compound	space group	case	observed	theory	remark	result
Pt2CuIn4	R-3m	(10-11) surface, 3.7 Å film	-	HSE06 hybrid DFT	doubtful: it includes the strain energy of another functional's geometry	surface energy 0.8 J/m²
TiAu4	C2/m, #12	substitutional germanium on the gold site (Ge(Au)), site fraction 1/24	-	r2SCAN meta-GGA	-	substitution energy 1.3 eV
Zr2Br3Cl3	P-62m	neutral Zr-on-Br antisite, 24-atom cell, from the pure elements	-	DFT-LDA	-	formation energy 5.0 eV
pentamagnesium digallide (Mg5Ga2)	C2/c, #15	-	Mg5Ga2 (Ibam): volume = 20.68 Å³/atom (diffraction)	MACE-MPA-0 (machine-learned potential)	-	volume 21 Å³ per atom